Calculated properties

With r²SCAN, we obtain for Rh4CuAl5 (P4/mmm) (+2.4% biaxial strain in the (001) plane) a unit cell dimension a of 3.036 angstrom, a c of 14.66 angstrom, a calculated density of 7.496 g/cc, a ⟨dNN⟩ of 2.597 angstrom, a minimum first-shell distance around Rh of 2.595 angstrom and a longest Rh–neighbour distance in the first coordination sphere of 2.609 angstrom.
Calculations on TaMoCo3Al3 (Pmm2) with GGA-PBEsol yield a unit cell dimension a of 2.799 angstrom, a cell length b of 4.304 angstrom, a c of 8.783 angstrom, a calculated density of 8.389 g/cc and a ⟨dNN⟩ of 2.484 angstrom.
Calculations on PtAgCuAl (Pmmm) (under biaxial strain of +1.6% in the (001) plane) with r²SCAN (remark: doubtful) yield a unit cell dimension a of 3.610 angstrom.
With GGA-PBEsol, we obtain for RuPt (P4/mmm) a unit cell dimension a of 2.701 angstrom, a c of 3.871 angstrom, a calculated density of 17.41 g/cc and a ⟨dNN⟩ of 2.701 angstrom.
Calculations on AgCu₂VSe₄ (P4̄2m) with GGA-PBEsol yield a unit cell dimension a of 5.554 angstrom, a c of 5.951 angstrom, a calculated density of 5.443 g/cc and a ⟨dNN⟩ of 2.389 angstrom.
With r²SCAN, we obtain for Ge₃Si₂C (P3m1) a unit cell dimension a of 3.688 angstrom, a c of 9.178 angstrom, a calculated density of 4.395 g/cc, a ⟨dNN⟩ of 2.196 angstrom, a minimum first-shell distance around C of 2.004 angstrom and a longest C–neighbour distance in the first coordination sphere of 2.194 angstrom.
Calculations on Ge3Si3N8 (R3) (+1.5% biaxial strain in the (0001) plane) with GGA-PBEsol yield a unit cell dimension a of 9.518 angstrom, a c of 5.717 angstrom, a calculated density of 4.600 g/cc, a ⟨dNN⟩ of 1.778 angstrom, a minimum first-shell distance around N of 1.743 angstrom and a longest N–neighbour distance in the first coordination sphere of 1.869 angstrom.
With GGA-PBEsol, we obtain for AuNi5 (C2/m) (at 16 GPa) a unit cell dimension a of 8.164 angstrom, a cell length b of 2.544 angstrom, a c of 6.877 angstrom, a calculated density of 12.49 g/cc, a ⟨dNN⟩ of 2.391 angstrom and a mean bond length between the Ni site and its 12 nearest neighbours of 2.477 angstrom.
With r²SCAN, we obtain for Ir₂Rh₄Al₃Ga₃ (Pmmm) a unit cell dimension a of 2.997 angstrom, a cell length b of 5.981 angstrom, a c of 8.994 angstrom, a calculated density of 11.19 g/cc and a ⟨dNN⟩ of 2.588 angstrom.
With r2SCAN+rVV10, we obtain for Mo₂VReTe₈ (Imm2) (under biaxial strain of +1% in the (010) plane) a unit cell dimension a of 3.569 angstrom, a cell length b of 28.12 angstrom, a c of 6.197 angstrom, a calculated density of 7.741 g/cc, a ⟨dNN⟩ of 2.708 angstrom and a minimum first-shell distance around Re of 2.692 angstrom.
With HSE06+D3, we obtain for dimorphite (As4S3) (Pnma) (at 2 GPa) a unit cell dimension a of 8.845 angstrom, a cell length b of 7.614 angstrom, a c of 9.935 angstrom, a calculated density of 3.930 g/cc, a ⟨dNN⟩ of 2.212 angstrom and a minimum first-shell distance around S of 2.208 angstrom. Experiment gives As4S3 (Pnma) a = 11.21, b = 9.9, c = 6.58 Å (diffraction, on the paper's own axes). Experiment gives As4S3 (dimorphite II, Pnma) at ambient pressure a density of 3.6 g/cm³.
With r²SCAN, we obtain for HfZrMo₄O₁₆ (C2) a unit cell dimension a of 11.50 angstrom, a cell length b of 7.860 angstrom, a c of 7.455 angstrom, a calculated density of 5.304 g/cc, a ⟨dNN⟩ of 1.829 angstrom and a conventional unit-cell parameter β of 122.3 °.
With r²SCAN, we obtain for LaPd₂Ga (P6₃/mmc) a unit cell dimension a of 4.449 angstrom, a c of 9.592 angstrom, a calculated density of 8.513 g/cc and a ⟨dNN⟩ of 2.749 angstrom.
With r2SCAN+D3(BJ), we obtain for C₁₀H₂₄Cu₂N₄O₈ (P1̄) (P = 2 GPa) (remark: not the ground state) a unit cell dimension a of 5.910 angstrom, a calculated density of 2.070 g/cc, a ⟨dNN⟩ of 1.179 angstrom, a minimum first-shell distance around H of 1.084 angstrom, a longest H–neighbour distance in the first coordination sphere of 1.097 angstrom and a relative change in volume ΔV/V0 of -8.301 %.
With r²SCAN, we obtain for La₄CuO₇ (C2/m) (+1.6% [100] uniaxial strain) a unit cell dimension a of 13.56 angstrom, a cell length b of 4.022 angstrom, a c of 9.242 angstrom, a calculated density of 6.660 g/cc, a ⟨dNN⟩ of 2.199 angstrom and a minimum first-shell distance around O of 1.916 angstrom.
With GGA-PBEsol, we obtain for NbCo₂ (P6₃/mmc) (-0.5% [0001] uniaxial strain) a unit cell dimension a of 4.719 angstrom, a c of 7.613 angstrom, a calculated density of 9.537 g/cc, a ⟨dNN⟩ of 2.474 angstrom, a minimum first-shell distance around Co of 2.333 angstrom and a longest Co–neighbour distance in the first coordination sphere of 2.385 angstrom.
With r²SCAN, we obtain for Ca₂Cu₃PdGe₂P₂ (C2) a unit cell dimension a of 5.740 angstrom, a cell length b of 10.09 angstrom, a c of 5.751 angstrom, a calculated density of 5.828 g/cc, a ⟨dNN⟩ of 2.523 angstrom and a conventional unit-cell parameter β of 90.45 °.
With GGA-PBEsol, we obtain for TiWCo₉Cu (R3m) (-0.75% [11̄00] uniaxial strain) a unit cell dimension a of 4.997 angstrom, a c of 18.27 angstrom, a calculated density of 10.35 g/cc, a ⟨dNN⟩ of 2.459 angstrom, a minimum first-shell distance around W of 2.455 angstrom and a longest W–neighbour distance in the first coordination sphere of 2.556 angstrom.
Calculations on CeCoSb2 (P4/nmm) (-1.6% biaxial strain in the (110) plane) with GGA-PBEsol yield a unit cell dimension a of 4.299 angstrom, a c of 9.211 angstrom, a calculated density of 8.637 g/cc, a ⟨dNN⟩ of 2.781 angstrom, a minimum first-shell distance around Co of 2.543 angstrom and a longest Co–neighbour distance in the first coordination sphere of 2.543 angstrom.
With r²SCAN, we obtain for Y₄CoIrPd (P2/m) a unit cell dimension a of 8.307 angstrom, a cell length b of 4.794 angstrom, a c of 8.307 angstrom, a calculated density of 7.595 g/cc, a ⟨dNN⟩ of 2.904 angstrom and a conventional unit-cell parameter β of 109.5 °.
Calculations on GdGa₂ (P6/mmm) (+3% [11̄00] uniaxial strain) with GGA-PBEsol yield a unit cell dimension a of 4.279 angstrom, a c of 4.006 angstrom, a calculated density of 7.884 g/cc, a ⟨dNN⟩ of 2.676 angstrom, a minimum first-shell distance around Ga of 2.441 angstrom and a longest Ga–neighbour distance in the first coordination sphere of 2.471 angstrom. In experiments on unstrained GdGa2 (P6/mmm), a = 4.223, c = 4.137 Å (diffraction).
With r²SCAN, we obtain for HfCuIn (P6̄2m) a unit cell dimension a of 6.805 angstrom, a c of 4.034 angstrom, a calculated density of 10.99 g/cc, a ⟨dNN⟩ of 2.678 angstrom, a minimum first-shell distance around Hf of 2.857 angstrom and a longest Hf–neighbour distance in the first coordination sphere of 3.531 angstrom.
Calculations on Sr₂FePbO₆ (I4/m) with GGA-PBEsol (remark: not the ground state) yield a unit cell dimension a of 5.595 angstrom, a c of 8.205 angstrom, a calculated density of 6.908 g/cc and a ⟨dNN⟩ of 2.048 angstrom.
Calculations on MnSeO4 (Cmcm) (-1.5% biaxial strain in the (001) plane) with r²SCAN yield a unit cell dimension a of 5.490 angstrom, a cell length b of 8.226 angstrom, a c of 6.890 angstrom, a calculated density of 4.224 g/cc, a ⟨dNN⟩ of 1.725 angstrom and a minimum first-shell distance around O of 1.638 angstrom. When unstrained MnSeO4 (α, NiSO4 type, Cmcm) is measured, the density is 4.175 g/cm³ (X-ray density).